Calculations on YPd6Al (P4/mmm) with HSE06 (remark: doubtful: it includes the strain energy of another functional's geometry) yield an E_f of -0.9 eV atom⁻¹.
With r2SCAN, we obtain for TiPd (P4/nmm) a c-axis resistivity–mean free path product of 19.61 10⁻¹⁶ Ω m².
Calculations on WTi (Fd-3m) with HSE03 (remark: doubtful) yield an average electron speed at the Fermi level of 4.849 10⁵ m/s.
Calculations on zinc metatitanate (Cmc21) with OFR2 (remark: doubtful) yield a conduction-band effective mass of 2.06 m_0.
Calculations on YInS2 (R-3m) with PBEsol yield a C13 of 30.66 GPa, a C33 of 92.90 GPa, a C44 of 26.61 GPa, a VRH Poisson's ratio of 0.260, a speed of sound (longitudinal, polycrystalline) of 4.320 km s⁻¹ and a transverse sound velocity v_t of the polycrystalline aggregate of 2.461 km s⁻¹.
With PET-OMat-S (machine-learned potential), we obtain for Cu2Al7 (P-31m) a C44 of 43.96 GPa, a VRH Poisson's ratio of 0.335, a speed of sound (longitudinal, polycrystalline) of 6.108 km s⁻¹, a transverse sound velocity v_t of the polycrystalline aggregate of 3.045 km s⁻¹ and a Debye characteristic temperature from elastic data of 411.4 K.
Calculations on Lu6As2PSb3 (C2/m) (on the lattice of La6As2PSb3) with OFR2 yield a calculated energy gap of 0.0 eV.
With r2SCAN, we obtain for Sr5MgS6 (C2/m) an average of the 6 shortest interatomic distances from the Sr site of 2.994 Å.
Calculations on SrPdO3 (C2/m) (biaxially strained by +1% in the (010) plane) with PBEsol (remark: without LO-TO splitting) yield a highest Γ-point phonon frequency of 607 cm-1.
Calculations on AuIn2Ga (R3m) with PET-OMAD-S (machine-learned potential) yield an E_f of -0.1 eV atom⁻¹.
Calculations on InGa2P3 (P3m1) (-1.6% biaxial strain in the (0001) plane) with SG4 yield a volume of 21 A^3/atom.
With rev-vdW-DF2, we obtain for MgB2GeN4 (I-42m) (under uniaxial strain of -1.2% in the [100] direction) a strain energy E_s of 0.967 meV/atom and an axial stress under uniaxial loading (tensile positive) of -2.736 GPa.
With PBEsol, we obtain for Cd3Pt4Hg (I4/mmm) (remark: without LO-TO splitting) a highest Γ-point phonon frequency of 175 cm-1.
With r2SCAN+SOC, we obtain for TiW3 (Immm) a volume of 16 A^3/atom.
Calculations on NaPS2 (C2/c) with PBEsol yield a lowest optical-branch frequency at the BZ center (negative for an imaginary mode) of -46.04 cm-1, an average high-frequency dielectric constant of 7.137 and a mean long-wavelength refractive index of 2.671.
With PET-OMat-S (machine-learned potential), we obtain for Sc2Sn (P63/mmc) a bulk modulus B of 69 GPa.
With r2SCAN+D3(BJ)-ATM, we obtain for RbKAuAs (P21/m) a volume of 30 A^3/atom.
Calculations on YTaGa (P4/nmm) with r2SCAN (remark: doubtful) yield an ω_p ∥ c of 0.764 eV.
With r2SCAN, we obtain for Ti2Pb (Cmcm) a lowest optical-branch frequency at the BZ center (negative for an imaginary mode) of 70.04 cm-1.
With PBEsol, we obtain for Ca4AsP11 (P1) (biaxially strained by -1% in the (100) plane) (remark: doubtful) an average high-frequency dielectric constant of 12.56 and a mean long-wavelength refractive index of 3.544.
With r2SCAN, we obtain for Mg2PbGeP2As2 (C2) a ρ of 4.399 g/cm3, a mean nearest-neighbour distance of 2.454 Å, an a-axis lattice constant of 8.380 Å, a b-axis length of 11.54 Å, a c of 5.903 Å and a conventional-cell β of 134.4 °.
With HSE12+SOC, we obtain for WSi2C3 (P63mc) a calculated energy gap of 0.0 eV.
With PBEsol+DMFT, we obtain for ZrMoV4 (F-43m) a largest screened d-shell local moment in the paramagnetic phase of 0.230 Bohr magnetons, an instantaneous d-shell moment (maximum over sites) of 1.885 Bohr magnetons and an effective mass enhancement of 1.209.
Calculations on fluorite-type platinum dialuminide (Fm-3m) with vdW-DF-C09 (remark: without LO-TO splitting) yield a highest Γ-point phonon frequency of 301 cm-1.
With HISS, we obtain for TiAu2Zn (P4/mmm) a density of electronic states g(E) within roughly 0.2 eV on either side of the Fermi level of 0.511 states/eV per atom and an average electron speed at the Fermi level of 6.075 10⁵ m/s.
With LDA (VWN), we obtain for TaNbCo3Cu (R3m) (biaxially strained by +1.5% in the (0001) plane) a density of electronic states g(E) within roughly 0.2 eV on either side of the Fermi level of 1.194 states/eV per atom.
Calculations on Pb2Zn3Se3Te2 (R3m) with vdW-DF3-opt2 yield a conduction-band effective mass of 0.56 m_0.
Calculations on Hf3ZrMo2N6 (P-6m2) with PBEsol yield a density of electronic states g(E) within roughly 0.4 eV on either side of the Fermi level of 0.518 states/eV per atom, a VRH shear modulus G of 113.1 GPa, a Young's modulus E in the Hill approximation of 301.0 GPa, a C11 of 483.4 GPa, a C12 of 179.4 GPa and a C13 of 209.8 GPa.
Calculations on A-type Y2O3 (P-3m1) (+0.8% biaxial strain in the (0001) plane) with PET-MAD-S 1.6 (machine-learned potential) yield a volume of 14 A^3/atom. When unstrained Y2O3 (Ia-3) is measured, the volume is 14.87 Å³/atom (diffraction).
Calculations on Sn3Ge2C (I-4m2) with optB88-vdW yield a density of electronic states g(E) within roughly 0.2 eV on either side of the Fermi level of 0.125 states/eV per atom.
Calculations on Pb4SnSe2Te3 (R3m) (-4.5% biaxial strain in the (0001) plane) with MACE-MPA-0 (machine-learned potential) (remark: without LO-TO splitting) yield a highest Γ-point phonon frequency of 156 cm-1.
Calculations on In3GaP2Sb2 (R3m) (+3.6% biaxial strain in the (0001) plane) with PBEsol yield a lowest optical-branch frequency at the BZ center (negative for an imaginary mode) of 30.73 cm-1.